Computed values

Calculations on potassium tungsten silver iodide (K2WAgI6) (space group Fm-3m, cubic) with DFT-PBEsol yield a mean atomic volume of 36.2 Å3/atom.
In the lab, unstrained SiC (6-layer polytype, P63mc) shows a volume of 10.36 Å³/atom (diffraction). Calculations on moissanite-6H (SiC) ((10-10) biaxial strain, ε = +2%) with PET-OMat-S (machine-learned potential) yield a mean atomic volume of 10.8 Å3/atom.
With DFT-PBE, we obtain for lanthanum silver oxide (LaAgO2) (space group P63/mmc, hexagonal) (P = 20 GPa) a mean atomic volume of 16.8 Å3/atom.
Experiment gives Ni (Fm-3m) a volume of 10.94 Å³/atom (293 K, diffraction). Calculations on Ni (space group Fm-3m) with DFT (LDA) yield a mean atomic volume of 10.0 Å3/atom.
With EAM (force field), we obtain for intermetallic PdNiAuAg (space group Cm, monoclinic) a mean atomic volume of 15.1 Å3/atom.
With PET-OMAD-S (machine-learned potential), we obtain for intermetallic PtCuAl3 (space group P3m1, trigonal) a mean atomic volume of 15.3 Å3/atom.
With rev-vdW-DF2, we obtain for Sc2Ge2Te5 (space group P-3m1, trigonal) (+0.5% strain applied along the [11-20] axis) a mean atomic volume of 28.6 Å3/atom.
Calculations on tungsten phosphide (W3P) (space group I-42m, tetragonal) with DFT-r2SCAN yield a mean atomic volume of 14.5 Å3/atom.
Calculations on KLaTi2O6 (space group Pmm2) (-2.4% uniaxial strain along [001]) with PET-OMAD-S (machine-learned potential) yield a mean atomic volume of 11.8 Å3/atom.
With MACE-MPA-0 (machine-learned potential), we obtain for Si2CN4 (space group Aea2, orthorhombic) ((001) biaxial strain, ε = +2.4%) a mean atomic volume of 14.1 Å3/atom.
Calculations on KCu4Se3 (space group P4/mmm) (-1.2% uniaxial strain along [100]) with MACE-MPA-0 (machine-learned potential) yield a mean atomic volume of 20.2 Å3/atom.
With revPBE, we obtain for intermetallic NbCrMo (space group P3m1, trigonal) a mean atomic volume of 15.4 Å3/atom.
With DFT-PBEsol, we obtain for iron cobalt arsenide (FeCoAs2) (space group Pmn21, orthorhombic) a mean atomic volume of 12.8 Å3/atom.
With DFT-r2SCAN, we obtain for intermetallic WMoIrPt (space group Pmm2, orthorhombic) a mean atomic volume of 15.0 Å3/atom.
Calculations on In2NP (space group P3m1, trigonal) with DFT (LDA) yield a mean atomic volume of 19.9 Å3/atom.
With MACE-MPA-0 (machine-learned potential), we obtain for In4P2NSb (space group R3m) a mean atomic volume of 25.8 Å3/atom.